Calculations on CaMnRhP₂ in No. 119 (uniaxial strain ε = +0.5% along [100]) with r2SCAN meta-GGA (remark: without LO-TO splitting) yield an ω_max(Γ) of 391 cm⁻¹.
Calculations on GaY₂ScN₄ in No. 8 with r2SCAN meta-GGA (remark: without LO-TO splitting) yield an ω_max(Γ) of 616 cm⁻¹.
Experimentally, Si0.5Ge0.5 (diamond-type random alloy, Fd-3m) has a highest zone-centre phonon of 490 cm⁻¹ (film, 300 K, Raman scattering). Calculations on SiGe in No. 156 (+4.5% (0001) biaxial strain) with Tersoff (force field) (remark: without LO-TO splitting) yield an ω_max(Γ) of 424 cm⁻¹.
With r2SCAN meta-GGA, we obtain for AlIn3P4 in P-43m (-3% uniaxial strain along [111], other dimensions held) (remark: without LO-TO splitting) an ω_max(Γ) of 422 cm⁻¹.
With optB86b-vdW, we obtain for HfRuFeAl in No. 216 (remark: without LO-TO splitting) an ω_max(Γ) of 302 cm⁻¹.
With PET-MAD-S 1.6 (machine-learned potential), we obtain for Hf₂GaSb₃ in No. 115 (P = 1.5 GPa) (remark: without LO-TO splitting) an ω_max(Γ) of 190 cm⁻¹.
With DFT (PBEsol), we obtain for YGaF₆ in No. 225 (+1% (001) biaxial strain) (remark: without LO-TO splitting) an ω_max(Γ) of 620 cm⁻¹.
Calculations on Ba3Zr2PbO9 in P-3m1 (-2.25% biaxial strain in the (0001) plane) with r2SCAN meta-GGA (remark: without LO-TO splitting) yield an ω_max(Γ) of 808 cm⁻¹.